Computed values

SrAu2 (P6/mmm); PET-OMAD-S (machine-learned potential); elastic constant C44 21.59 GPa; Poisson's ratio (Hill average) 0.349; longitudinal speed of sound in a polycrystal 2.763 km/s; transverse speed of sound in a polycrystal 1.331 km/s; elastic Debye temperature 153.4 K
LiBiO3 (R3c); MACE-MPA-0 (machine-learned potential); elastic constant C44 53.48 GPa; Poisson's ratio (Hill average) 0.241; longitudinal speed of sound in a polycrystal 4.513 km/s; transverse speed of sound in a polycrystal 2.637 km/s; elastic Debye temperature 379.1 K
Cd2HgSeTe2 (I-4m2, No. 119); PBEsol+D3(BJ); elastic constant C44 19.23 GPa; Poisson's ratio (Hill average) 0.382; longitudinal speed of sound in a polycrystal 3.235 km/s; transverse speed of sound in a polycrystal 1.413 km/s; elastic Debye temperature 149.9 K
ordered Sn0.5Si0.5C (P3m1, No. 156); PET-MAD-S 1.6 (machine-learned potential); elastic constant C44 101.0 GPa; Poisson's ratio (Hill average) 0.216; Vickers hardness (empirical estimate) 18.36 GPa; longitudinal speed of sound in a polycrystal 7.895 km/s; transverse speed of sound in a polycrystal 4.750 km/s; elastic Debye temperature 662.4 K
Sn2GeSi5 (P-42m); PBEsol; elastic constant C44 56.25 GPa; Poisson's ratio (Hill average) 0.239; Vickers hardness (empirical estimate) 6.927 GPa; longitudinal speed of sound in a polycrystal 5.812 km/s; transverse speed of sound in a polycrystal 3.404 km/s; elastic Debye temperature 391.6 K
CsCl-type CaHg (Pm-3m); r2SCAN; elastic constant C44 30.79 GPa; Poisson's ratio (Hill average) 0.263; longitudinal speed of sound in a polycrystal 3.131 km/s; transverse speed of sound in a polycrystal 1.776 km/s; elastic Debye temperature 197.1 K
H6LuO6Y (P-6, No. 174); MACE-MPA-0 (machine-learned potential) (remark: doubtful: the cell is unstable against strain in DFT); elastic constant C44 21.63 GPa; Poisson's ratio (Hill average) 0.354; longitudinal speed of sound in a polycrystal 4.562 km/s; transverse speed of sound in a polycrystal 2.167 km/s; elastic Debye temperature 355.0 K
CoMnNi6 (P4/mmm, No. 123); MACE-MPA-0 (machine-learned potential); elastic constant C44 127.8 GPa; Poisson's ratio (Hill average) 0.280; longitudinal speed of sound in a polycrystal 6.171 km/s; transverse speed of sound in a polycrystal 3.411 km/s; elastic Debye temperature 505.4 K
ordered Hg0.5Zn0.5S0.5Se0.5 (R3m, No. 160); PET-OMAD-S (machine-learned potential); elastic constant C44 17.92 GPa
ZrSn3Te8 (R-3m); PET-OMAD-S (machine-learned potential); elastic constant C44 10.84 GPa
ordered Ge0.2Si0.8C (P3m1, No. 156); MACE-MPA-0 (machine-learned potential); elastic constant C44 122.3 GPa
ordered MgS0.5Se0.5 (P-4m2, No. 115); PET-OMat-S+D3(BJ) (machine-learned potential); elastic constant C44 23.12 GPa; Poisson's ratio (Hill average) 0.364; longitudinal speed of sound in a polycrystal 5.209 km/s; transverse speed of sound in a polycrystal 2.408 km/s; elastic Debye temperature 280.0 K
Pd (Fm-3m); PBE; elastic constant C44 65.32 GPa; Poisson's ratio (Hill average) 0.381; longitudinal speed of sound in a polycrystal 4.474 km/s; transverse speed of sound in a polycrystal 1.961 km/s; elastic Debye temperature 265.3 K [experimental value: C44 = 71.7 GPa (at room temperature, on a single crystal), Poisson's ratio = 0.39 (296 K, annealed), longitudinal speed of sound = 4540 m/s (fcc, 293 K), transverse speed of sound = 1900 m/s (fcc), Debye temperature = 274 K (bulk value)]
Pt5ZnSi (P4/mmm); MACE-MPA-0 (machine-learned potential); elastic constant C44 64.16 GPa; Poisson's ratio (Hill average) 0.348; longitudinal speed of sound in a polycrystal 4.137 km/s; transverse speed of sound in a polycrystal 1.997 km/s; elastic Debye temperature 268.6 K
TiWAl6 (P4/mmm); EAM (force field) (remark: doubtful: it relaxed to a cell whose proportions differ from the given one's by over 8%); elastic constant C44 32.22 GPa; Poisson's ratio (Hill average) 0.362; longitudinal speed of sound in a polycrystal 4.893 km/s; transverse speed of sound in a polycrystal 2.278 km/s; elastic Debye temperature 298.0 K
Y4CdAs4S (R3m); PET-OMat-S (machine-learned potential); elastic constant C44 4.32 GPa
ordered Al0.5In0.5N (P3m1, No. 156), on the lattice of AlGaN2; MACE-MPA-0+D3(BJ) (machine-learned potential); elastic constant C44 24.65 GPa; Poisson's ratio (Hill average) 0.429; longitudinal speed of sound in a polycrystal 7.393 km/s; transverse speed of sound in a polycrystal 2.614 km/s; elastic Debye temperature 398.2 K
CaF2-type Ga2Pt, on the lattice of PtAl2; PBEsol; elastic constant C44 29.83 GPa
CP2Sr2Y2 (P-6m2, No. 187); PET-MAD-S 1.6 (machine-learned potential); elastic constant C44 20.20 GPa
ordered In0.5Al0.5Sb (P-4m2, No. 115); PET-MAD-S 1.6 (machine-learned potential); elastic constant C44 29.98 GPa; Poisson's ratio (Hill average) 0.291; Vickers hardness (empirical estimate) 3.403 GPa; longitudinal speed of sound in a polycrystal 3.916 km/s; transverse speed of sound in a polycrystal 2.127 km/s; elastic Debye temperature 222.3 K
ordered In0.75Ga0.25Te0.25Se0.75 (P3m1, No. 156); PET-OMat-S+D3(BJ) (machine-learned potential); elastic constant C44 11.26 GPa
C4NbTa2Ti (R3m, No. 160); PET-MAD-S 1.6 (machine-learned potential); elastic constant C44 202.2 GPa; Poisson's ratio (Hill average) 0.234; longitudinal speed of sound in a polycrystal 6.562 km/s; transverse speed of sound in a polycrystal 3.866 km/s; elastic Debye temperature 574.8 K
BaPbNb2O6 (P4/mmm); SevenNet-0 (machine-learned potential); elastic constant C44 49.53 GPa
CsCl-type RuTi; AM05; elastic constant C44 95.30 GPa; Poisson's ratio (Hill average) 0.285; longitudinal speed of sound in a polycrystal 6.707 km/s; transverse speed of sound in a polycrystal 3.679 km/s; elastic Debye temperature 505.8 K
IrSn2 (Fm-3m, No. 225); PBEsol; elastic constant C44 33.87 GPa; Poisson's ratio (Hill average) 0.370; longitudinal speed of sound in a polycrystal 3.985 km/s; transverse speed of sound in a polycrystal 1.808 km/s; elastic Debye temperature 218.9 K
CuNiSeTe (R3m, No. 160); PET-OMat-S (machine-learned potential); elastic constant C44 38.56 GPa; Poisson's ratio (Hill average) 0.348; longitudinal speed of sound in a polycrystal 4.019 km/s; transverse speed of sound in a polycrystal 1.942 km/s; elastic Debye temperature 248.6 K
IrNiRu (P3m1, No. 156); PET-OMat-S (machine-learned potential); elastic constant C44 119.0 GPa; Poisson's ratio (Hill average) 0.270; longitudinal speed of sound in a polycrystal 5.566 km/s; transverse speed of sound in a polycrystal 3.125 km/s; elastic Debye temperature 437.7 K
GeSeSn2Te2 (P-3m1, No. 164); PBE (remark: doubtful); elastic constant C44 46.91 GPa; Poisson's ratio (Hill average) 0.211; longitudinal speed of sound in a polycrystal 3.828 km/s; transverse speed of sound in a polycrystal 2.316 km/s; elastic Debye temperature 246.3 K
AlGa2N3 (P3m1, No. 156); MACE-MPA-0 (machine-learned potential); elastic constant C44 87.46 GPa; Poisson's ratio (Hill average) 0.243; Vickers hardness (empirical estimate) 15.18 GPa; longitudinal speed of sound in a polycrystal 7.622 km/s; transverse speed of sound in a polycrystal 4.443 km/s; elastic Debye temperature 653.3 K
C2GaScZn (P-4m2, No. 115); SevenNet-0 (machine-learned potential); elastic constant C44 59.08 GPa; Poisson's ratio (Hill average) 0.345
hexagonal-diamond Ge; MACE-MPA-0 (machine-learned potential); elastic constant C44 41.48 GPa
ordered In0.25Ga0.75N (P3m1, No. 156); PET-OMat-S (machine-learned potential); elastic constant C44 73.06 GPa; Poisson's ratio (Hill average) 0.254; Vickers hardness (empirical estimate) 13.03 GPa; longitudinal speed of sound in a polycrystal 6.521 km/s; transverse speed of sound in a polycrystal 3.743 km/s; elastic Debye temperature 529.0 K